First-principles data

With MACE-MPA-0 (machine-learned potential), we obtain for rutile SnO2 (P42/mnm) a mean atomic volume of 12.5 Å3/atom. Experiment gives SnO2 (P42/mnm) a volume of 11.91 Å³/atom (diffraction).

With PET-MAD-S 1.6 (machine-learned potential), we obtain for Ag5 In3 S4 (Cm, No. 8) (at 1 GPa) (remark: doubtful: it relaxed to a cell whose proportions differ from the given one's by over 8%) a mean atomic volume of 25.0 Å3/atom.

With PET-OMat-S (machine-learned potential), we obtain for F4 Mn1 Zn1 (I41/a, No. 88) (remark: not the ground state) a mean atomic volume of 12.2 Å3/atom.

With PET-OMat-S (machine-learned potential), we obtain for C1 N4 Nb4 W1 (R3m, No. 160) (remark: without LO-TO splitting) a highest Γ-point phonon frequency of 667 cm^-1.